{"compound": "FeCo2Ga", "space_group": "Fm-3m", "system": "Ge substituting for Fe, 1 in 8", "method": "r2SCAN", "length of lattice vector a [angstrom]": 5.678, "⟨d_NN⟩ (dopant site, 8-fold coordination) [angstrom]": 2.454, "change in cell volume per atom [%]": 0.374}
{"compound": "Fe13Ge3", "space_group": "Pm-3m", "method": "r2SCAN", "length of lattice vector a [angstrom]": 5.772, "expt.": "a = 5.763 Å"}
{"compound": "thallium(I) oxide", "space_group": "R-3m", "method": "r2SCAN+rVV10", "length of lattice vector a [angstrom]": 3.504, "c-axis lattice parameter [angstrom]": 38.20, "expt.": "a = 3.516, c = 37.84 Å (anti-CdI2 polytype, rhombohedral)"}
{"compound": "VIr6Rh", "space_group": "P4/mmm", "method": "r2SCAN", "length of lattice vector a [angstrom]": 3.822, "c-axis lattice parameter [angstrom]": 7.640}
{"compound": "CdIn4Sn4", "space_group": "Cm", "method": "PBEsol", "remark": "doubtful", "length of lattice vector a [angstrom]": 13.65}
{"compound": "MnFe4B2P", "space_group": "Fmmm", "system": "tellurium-for-phosphorus substitution (Te_P), sublattice concentration 1/4", "method": "PBEsol", "length of lattice vector a [angstrom]": 7.736, "b [angstrom]": 7.725, "c-axis lattice parameter [angstrom]": 10.27, "⟨d_NN⟩ (dopant site, 10-fold coordination) [angstrom]": 2.490, "change in cell volume per atom [%]": 3.733}
{"compound": "SrCrMn2F8", "space_group": "Cmmm", "method": "HSE06", "remark": "not the ground state", "length of lattice vector a [angstrom]": 7.058, "b [angstrom]": 7.440, "c-axis lattice parameter [angstrom]": 6.786, "theoretical density [g/cm^3]": 3.741, "avg. NN distance r_NN [angstrom]": 2.108, "smallest interatomic separation [angstrom]": 2.022}
{"compound": "Hf3Ti2C2N3", "space_group": "Imm2", "method": "r2SCAN", "length of lattice vector a [angstrom]": 3.159, "b [angstrom]": 4.485, "c-axis lattice parameter [angstrom]": 15.74}
{"compound": "ZnIn2VO6", "space_group": "P1", "method": "HSE06", "length of lattice vector a [angstrom]": 5.200, "b [angstrom]": 5.311, "c-axis lattice parameter [angstrom]": 5.588}
{"compound": "YNiGe", "space_group": "Pnma", "method": "r2SCAN", "length of lattice vector a [angstrom]": 6.931, "b [angstrom]": 4.209, "c-axis lattice parameter [angstrom]": 7.251, "expt.": "a = 6.9, b = 4.203, c = 7.287 Å (Guinier powder X-ray diffraction, on the paper's own axes)"}
{"compound": "IrBiO4", "system": "slab model of the (001) surface, thickness t ≈ 7 Å (ordered-cell indices)", "method": "PBEsol", "length of lattice vector a [angstrom]": 5.470, "b [angstrom]": 7.502, "avg. NN distance r_NN [angstrom]": 1.967, "thickness d from the bottommost to the topmost atom [angstrom]": 6.389}
{"compound": "Fe4CoGa2", "space_group": "R-3m", "system": "Mn substituting for Fe (next to 3 Co, 7 Fe and 4 Ga), 1 in 16", "method": "r2SCAN", "length of lattice vector a [angstrom]": 4.105, "c-axis lattice parameter [angstrom]": 17.58, "⟨d_NN⟩ (dopant site, 14-fold coordination) [angstrom]": 2.702, "change in cell volume per atom [%]": 0.860}
{"compound": "TiAuIn", "space_group": "Cmcm", "method": "r2SCAN", "length of lattice vector a [angstrom]": 4.656, "b [angstrom]": 8.059, "c-axis lattice parameter [angstrom]": 5.898, "theoretical density [g/cm^3]": 10.79, "avg. NN distance r_NN [angstrom]": 2.774, "average distance between In and its 11 nearest neighbours [angstrom]": 2.941}
{"compound": "Si8CGe7", "space_group": "Pm", "method": "r2SCAN", "length of lattice vector a [angstrom]": 6.626, "b [angstrom]": 3.826, "c-axis lattice parameter [angstrom]": 12.67}
{"compound": "Cd4Hg3Te7", "space_group": "C2", "method": "r2SCAN", "length of lattice vector a [angstrom]": 6.568, "b [angstrom]": 45.88, "c-axis lattice parameter [angstrom]": 4.645}
{"compound": "ordered Cd0.75Zn0.25S0.75Te0.25", "space_group": "P1", "method": "r2SCAN", "length of lattice vector a [angstrom]": 4.199, "b [angstrom]": 9.356, "c-axis lattice parameter [angstrom]": 11.06}